Computed values

crystal & symmetry & method & remark & result & experiment \\
\hline
Ga$_{3}$Nb$_{2}$Ti$_{3}$ & P6$_{3}$/mcm & r2SCAN & - & mean atomic volume 16.9 Å3/atom & - \\
BiPO$_{4}$ & I4$_{1}$/a & r2SCAN & - & mean atomic volume 11.8 Å3/atom & BiPO4 (P21/m): volume 13.44 Å³/atom (diffraction) \\
SrS$_{2}$ & C2/c & HSE06 & - & computed E$_{g}$^dir 2.53 eV & - \\
RhTmSi$_{3}$ & I4mm & r2SCAN & 4f moments left out & total magnetic moment per atom 0.00 μB/atom & - \\
α-WP$_{2}$ (10$\bar{1}$) surface & - & r2SCAN & - & electron work function 5.21 eV & - \\
RhCuK$_{2}$Cl$_{6}$ & C2/m & rev-vdW-DF2 & - & crystallographic density D$_{x}$ 3.17 g/cm³ & - \\
IrTi$_{2}$ & I4/mmm & PBE & - & mean atomic volume 15.4 Å3/atom & - \\
CoLaGe & P4/nmm & r2SCAN & - & crystallographic density D$_{x}$ 7.14 g/cm³; DOS(E$_{F}$) 0.44 per eV per atom & - \\